DFT results

Formula, Symmetry, lab value, Theory, Volume [Å³/atom]
Mg₂BeTa₆O₁₁, "P3m1, trigonal", -, r2SCAN, 11.3
Bi₂SeS₂, "Pnma, orthorhombic", -, r2SCAN, 27.1
CoAuO₂, "P6₃/mmc, hexagonal", -, r2SCAN+U, 11.0
CuMoO4-III, P-1, volume 11.13 Å³/atom (diffraction), r2SCAN+U, 11.2
ScFePt₂, "P4/mmm, tetragonal", -, r2SCAN, 15.4
MgHfPt₂Sb₂, "I4̄2d, tetragonal", -, r2SCAN, 21.2
ZrSnSi2Se6, C2, -, r2SCAN+rVV10, 26.4
VB3, C2/m, -, r2SCAN, 7.7